| Formula | Space group | Case | lab value | Theory | Remark | Result |
|---|---|---|---|---|---|---|
| WIr3Co2 | #12 | -0.75% [001] uniaxial strain | - | MACE-MPA-0 (machine-learned potential) | - | strain energy 0.631 meV per atom; uniaxial stress σ (positive in tension) -1.952 GPa |
| BaLi2SiS3Se | #1 | - | - | HSE | - | optical absorption threshold at 10 per micron 4.879 eV; R(589 nm) 14.06 %; real refractive index (589 nm) 2.200; k (589 nm) 0.000; real refractive index (193 nm) 2.747; k (193 nm) 1.405 |
| half-Heusler NbIrGe | - | - | - | HSE | - | unit-cell edge length a 5.963 Å; density ρ 11.21 g cm⁻³; mean NN distance 2.582 Å |
| In8Bi2AsP3 | #6 | - | - | GGA-PBEsol | - | V/N 24.5 Å³/atom |
| CsCaSbCl6 | P312 | - | - | GGA-PBEsol | - | lowest zone-center optical phonon frequency (negative if imaginary) 27.93 cm-1; optical absorption threshold at 10 per micron 3.565 eV; R(589 nm) 11.09 %; real refractive index (589 nm) 1.998; k (589 nm) 0.000; real refractive index (193 nm) 0.944 |
| Hf3TaSiGe | #39 | - | - | HSE03+SOC | doubtful: it includes the strain energy of another functional's geometry | energy relative to the ordered C2 structure -2.341 meV per atom |
| CF2OS | P21/c | - | - | r2SCAN+D3(BJ) | - | electron effective mass m* 3.29 mₑ |
| C13H10N4O5 | #5 | under 0.5 GPa | C13H10N4O5 (C2) at ambient pressure: volume = 9.89 Å³/atom (120 K, diffraction) | PET-MAD-S 1.6+D3(BJ) (machine-learned potential) | - | V/N 9.3 Å³/atom |
| C2H6Hg2O6Se2 | #15 | under 6 GPa | - | rVV10 | - | electron effective mass m* 0.44 mₑ |
| TiVMn2S8 | #2 | ordered P-1 structure with 33% unlike-atom pairs | - | r2SCAN+rVV10 | - | V/N 18.4 Å³/atom |
| Cs2AuBi | #63 | - | - | r²SCAN | - | density ρ 6.239 g cm⁻³; mean NN distance 3.208 Å; unit-cell edge length a 11.93 Å; unit cell dimension b 8.014 Å; cell parameter along the c axis 7.479 Å; ⟨dNN⟩ (Bi site, 2-fold coordination) 2.750 Å |
| BaCaPb | #62 | under biaxial strain of -1% in the (100) plane | - | GGA-PBEsol | - | V/N 37.0 Å³/atom |
| Sr3Zn2Sn2 | #71 | under biaxial strain of +1.5% in the (001) plane | - | GGA-PBEsol | - | V/N 30.6 Å³/atom |
| VTe2 | P-6m2 | - | - | rev-vdW-DF2 | - | density of electronic states g(E) within roughly 0.2 eV on either side of the Fermi level 0.398 states/eV per atom; near-EF spin polarization -28.47 %; maximum site-projected spin moment 0.912 μB |
| β-cristobalite silicon(IV) oxide | #122 | under biaxial strain of +1.2% in the (100) plane | unstrained SiO2 (P42/mnm): optical gap = 8.75 eV (single crystal, 290 K, optical absorption threshold) | GLLB-SC | - | computed direct gap Eg,dir 10.20 eV |
| Nb4ReMo | Cmmm | at 3 GPa | - | r²SCAN | - | unit-cell edge length a 4.533 Å; unit cell dimension b 9.747 Å; cell parameter along the c axis 4.536 Å; density ρ 10.83 g cm⁻³; mean NN distance 2.756 Å; shortest bond length from Mo to its first coordination sphere 2.755 Å |
| SnCd4Se4Te | #160 | under biaxial strain of +1.6% in the (0001) plane | - | PET-MAD-S 1.6 (machine-learned potential) | - | V/N 25.1 Å³/atom |
| SnHg3Se2Te2 | #35 | - | - | GGA-PBEsol | - | V/N 30.5 Å³/atom |
| C5H3BrN2O2 | #1 | under 4 GPa | - | rVV10 | - | V/N 10.0 Å³/atom |
| FeCo4Ni | #191 | - | - | GGA-PBEsol | - | polycrystalline longitudinal elastic wave velocity vl 6.138 km/s; isotropic aggregate VS 3.083 km/s; Debye temperature (elastic) 467.1 K |
| Sn2TiO4 | #135 | under biaxial strain of +4.5% in the (001) plane | - | GGA-PBEsol | - | hole effective mass (harmonic mean over directions) 0.897 mₑ; strain energy 23.95 meV per atom; avg. in-plane stress (+ = tension) 5.409 GPa |
| HfSnO4 | #6 | - | - | r²SCAN | doubtful: the cells may differ in a second way, such as a distortion that only some of them made, so their differences needn't come from the stated change | hole effective mass (harmonic mean over directions) 1.425 mₑ |
| LaCoIr | #74 | - | - | GGA-PBEsol | - | V/N 17.0 Å³/atom |
| Y6Ag4AlGa | C2/m | +1.6% biaxial strain in the (010) plane | - | LDA | - | density of electronic states g(E) within roughly 0.4 eV on either side of the Fermi level 0.894 states/eV per atom |
| Mg7FeO8 | #123 | - | - | r²SCAN | - | magnetization M 0.25 μB per atom |
| Mn3Si | Fm-3m | -1% uniaxial strain along [111] | - | MACE-MPA-0 (machine-learned potential) | - | strain energy 1.027 meV per atom; uniaxial stress σ (positive in tension) -3.059 GPa |
| PbZn4Te5 | #119 | - | - | HSE | - | computed electronic band gap 1.38 eV |
| WHf3O8 | #71 | - | - | r²SCAN | - | V/N 12.2 Å³/atom |
| CrPb4S2Te3 | #107 | - | - | GGA-PBEsol | - | magnetization M 0.39 μB per atom |
| Co2NiPd | #129 | - | - | LDA | - | density of electronic states g(E) within roughly 0.2 eV on either side of the Fermi level 1.052 states/eV per atom; near-EF spin polarization -68.47 %; maximum site-projected spin moment 1.764 μB; K_MCA (> 0 for an easy axis) -0.343 MJ/m³; μ_orb of the most magnetic element 0.079 μB |
| VCrB2 | #38 | under biaxial strain of +1.5% in the (001) plane | - | BLYP | - | density of electronic states g(E) within roughly 0.2 eV on either side of the Fermi level 0.582 states/eV per atom; Fermi velocity averaged over the Fermi surface 3.378 10⁵ m/s |
| Ba2Au2Sn | #15 | - | - | SevenNet-0 (machine-learned potential) | - | bulk modulus B0 33 GPa |